DFT results

| formula | symmetry | case | theory | remark | computed band gap [eV] | experiment |
|---|---|---|---|---|---|---|
| Lu₄IrCuZn₂ | R3̄m, no. 166 | (101̄0) slab, t_film = 6.9 Å | PBEsol | - | 0.00 | - |
| YSc₂GaN₄ | I4/mmm, no. 139 | - | HSE06 | - | 1.55 | - |
| InAl₂AsBi₂ | Cm, no. 8 | (010) slab, t_film = 4.5 Å | PBEsol | - | 1.30 | - |
| ordered HgSe₀.₈Te₀.₂ | I4̄m2, no. 119 | (100) slab, t_film = 4.4 Å | LDA | - | 1.06 | - |
| 2H-WSSe | - | freestanding sheet, 3-layer | PBE0@PBE | - | 1.53 | WSSe (P3m1): optical gap 1.84 eV (film, 1 layer, photoluminescence band centre) |
| zinc-blende Si₀.₅Ge₀.₅ | - | (110) slab, H-passivated thin film, t = 7.8 Å | optB88-vdW | - | 1.48 | Si0.5Ge0.5 (alloy, amorphous): optical gap 1.43 eV (film, hydrogenated a-Si,Ge:H, about 50 at.% Ge, magnetron sputtered, Tauc plot) |
| α-quartz GeO2 | P3221 | - | PBE0@PBE | - | 6.07 | band gap 6.6 eV (hexagonal, quartz type) |
| MgZnSnSiO6 | R3 | - | PBE+D3(BJ) | - | 2.69 | - |
| Ga₃As₂Sb | P3m1, no. 156 | (112̄0) slab, t_film = 6.2 Å | PBEsol | doubtful: the gap is so narrow that the bands may be crossed or inverted | 0.12 | - |
| YSc3InN5 | I4mm | (110) surface, 6.9 Å film | HSE06+D3(BJ) | - | 1.96 | - |
| cubic CsO4Cl | F-43m | (110) surface, 5.7 Å film | PBE0@PBE | doubtful: the cells may differ in a second way, such as a distortion that only some of them made, so their differences needn't come from the stated change | 7.75 | - |
| LaSi₂TaO₈ | I4̄m2, no. 119 | - | PBE | - | 3.09 | - |